Calculated properties

Crystal  Space group  Theory  Bulk modulus [GPa]  measured
Ag2CdSiSe4  I-4  PET-MAD-S 1.6 (machine-learned potential)  51  -
TiSi3Ge4  P-43m  PET-OMat-S (machine-learned potential)  63  -
Na2TaNbO6  Fm-3m  MACE-MPA-0 (machine-learned potential)  183  -
antiperovskite CdCNi3  Pm-3m  DFT (PBE)  185  -
ZrHf2N4  Pm  PET-OMat-S (machine-learned potential)  128  -
TaNbC2  P4/mmm  DFT (PBEsol)  334  -
rock-salt CdTe  Fm-3m  PET-MAD-S 1.6 (machine-learned potential)  50  bulk modulus = 68.7 GPa (6-coordinate, high-pressure phase)
rhombohedral graphite (C)  R-3m  GFN1-xTB (tight binding)  181  C (diamond, Fd-3m): bulk modulus = 442 GPa
bcc Ba  -  PET-OMAD-S (machine-learned potential)  7  bulk modulus = 10.5 GPa (isothermal)
Fe7Co  Cmmm  MACE-MPA-0 (machine-learned potential)  212  -
zinc blende SiGe  -  r2SCAN+rVV10  86  -
BaCa2Sb2  P-3m1  DFT-LDA  35  -
In2Ga2As3Sb  Pm  PET-MAD-S 1.6 (machine-learned potential)  54  -
K2Au2GeSe4  Fddd  SevenNet-l3i5+D3(BJ) (machine-learned potential)  22  -
CuGaO2  R3m  SevenNet-l3i5 (machine-learned potential)  101  CuGaO2 (delafossite, R-3m): bulk modulus = 202 GPa (powder)
CuZnO2  P-4m2  SevenNet-0 (machine-learned potential)  136  -